Crystal	Symmetry	System	Functional	Calculated band gap [eV]	expt.
4H-gold (0001)	-	4.8 Å film	RPBE	0.00	bulk Au (Fm-3m): band gap = 0 eV (a metal, no gap)
WMo	Cmmm	(010) surface, 8.9 Å film	DFT (PBEsol)	0.00	-
fluorite-type strontium difluoride (111)	-	10.2 Å film	DFT (PBE)	6.29	-
M'-type yttrium orthotantalate	-	-	HSE06@PBE	5.94	optical gap = 5.1 eV (at an unstated temperature, from absorption and luminescence, on a powder)
ordered CuIn₀.₅Al₀.₅O₂ (112̄0)	P3̄m1, #164	6.2 Å film	PBE+U+D3(BJ)	0.70	-
In2Sn	C2/m	(010) surface, 8.4 Å film	DFT (PBEsol)	0.00	-
AlYO3	P3m1	(11-20) surface, 9.9 Å film	HSE06@PBE	5.01	-
zinc-blende CdTe	F-43m	(110) surface, 11.4 Å film	hybrid DFT (HSE06)	2.19	bulk CdTe (F-43m): band gap = 1.56 eV (0 K)
ordered Ga₀.₅Al₀.₅P₀.₇₅As₀.₂₅ (010)	Cm, #8	7.9 Å film	DFT (PBEsol)	1.26	-
intermetallic AuCuCd₂Pb₂	F222, #22	-	DFT (PBE)	0.00	-
thortveitite (Sc2Si2O7)	C2/m	-	HSEsol	6.52	-
intermetallic AgCd	-	slab model of the (112̄0) surface, about 8 Å thick, with Zn for the outermost Ag	revPBE	0.00	-
zinc blende carborundum (110)	-	15.5 Å film, hydrogen-capped	HSE06@PBE	2.62	bulk SiC (cubic, F-43m): band gap = 2.39 eV (300 K)
orthorhombic tin(II) selenide	Pnma, #62	isolated sheet, 2 layers	DFT (PBE)	0.81	SnSe (alpha phase monolayer, staggered black-phosphorus type, Pnma): band gap = 2.12 eV (monolayer, film, 4.2 K, scanning tunneling spectroscopy)
lead bismuth telluride Pb₂Bi₂Te₅	Cm, #8	(010) face, 12.7 Å film	HSE06@PBE	1.37	-
α-trimagnesium dibismuthide (112̄0)	-	4.7 Å film	SCAN	1.06	Mg3Bi2 (amorphous): optical gap = 0.42 eV (film, annealed at 200 K, 40.4 at.% Bi, optical absorption)
ordered Ga₀.₆Al₀.₄P (112̄0)	R3m, #160	3.9 Å film	WC	2.02	-
tungsten mononitride (101̄0)	P6₃mc, #186	10.0 Å film	PW91	0.00	-
ordered Sn₀.₅Si₀.₅O₂	C222₁, #20	-	HSE06@PBE	4.87	-
Mg₂Be₄P₃N	Cm, #8	-	DFT (PBEsol)	0.55	-
Janus SnSSe	-	isolated sheet, 1 layer	HSE06@PBE	1.59	SnSSe (alloy, P-3m1): band gap = 1.59 eV (nanostructure, diffuse reflectance)
gallium monosulfide	R3̄m, #166	isolated sheet, 2 layers	DFT (LDA)	1.86	GaS (3-layer polytype, R-3m): band gap = 2.55 eV (film, room-temperature photoluminescence)
Cd2AsCl	P3m1	(11-20) surface, 9.0 Å film	hybrid DFT (HSE06)	1.45	-
intermetallic TaWMo (100)	I4mm, #107	6.4 Å film	DFT (PBEsol)	0.00	-
alpha-PbO2-type GeO2	Pbcn	-	DFT (PBE)	2.05	GeO2 (rutile, P42/mnm): band gap = 4.68 eV (10 K, optical absorption)
4H-cadmium(II) iodide	P6₃mc, #186	isolated sheet, 3 layers	LDA (VWN)	2.07	CdI2 (P63mc): band gap = 3.2 eV (an indirect gap, at an unstated temperature, by optical absorption, on a single crystal)
lithium chloride	-	slab model of the (101̄0) surface, about 14 Å thick	HSE06@PBE	7.06	-
ordered PdGe₀.₅Si₀.₅ (100)	Pmn2₁, #31	8.7 Å film	DFT (r2SCAN)	0.00	-
ordered In₀.₆₂₅Al₀.₃₇₅As₀.₁₂₅P₀.₁₂₅Sb₀.₇₅	Pm, #6	-	PBE0	1.38	-
intermetallic Y₃Au₂	-	slab model of the (100) surface, about 8 Å thick, with Pt for the outermost Au	DFT (PBE)	0.00	-
α-LiGaO2	R-3m	-	HSE06@PBE	5.73	LiGaO2 (Pna21): band gap = 5.2 eV
calcium zinc antimonide CaZn₂Sb₂	-	slab model of the (101̄1) surface, about 14 Å thick	DFT (r2SCAN)	0.62	-